crystal & space group & system & method & volume per atom [Å³ per atom] & expt. \\
\hline
gamma-TiAl & P4/mmm & at 20 GPa & r2SCAN & 14.1 & - \\
rock-salt BaTe & Fm-3m & - & PBE+D3(BJ) & 42.6 & volume = 42.62 Å³/atom (diffraction) \\
zincblende SnGe & - & - & PBEsol & 28.5 & - \\
TaW & Pm-3m & - & r2SCAN & 16.8 & - \\
CaBe2P2 & P-3m1 & - & PET-MAD-S 1.6 (machine-learned potential) & 16.1 & - \\
zinc-blende ZnSe & F-43m & +1.5% biaxial strain in the (001) plane & PW91 & 23.9 & unstrained ZnSe (F-43m): volume = 22.55 Å³/atom (diffraction) \\
alpha-Bi & - & at 2 GPa & PET-OMAD-S (machine-learned potential) & 32.6 & Bi (R-3m) at ambient pressure: volume = 35.07 Å³/atom (78 K, diffraction) \\
ZnGeN2 & R-3m & -2.4% biaxial strain in the (0001) plane & PBE & 9.6 & unstrained ZnGeN2 (Pna21): volume = 11.40 Å³/atom (diffraction) \\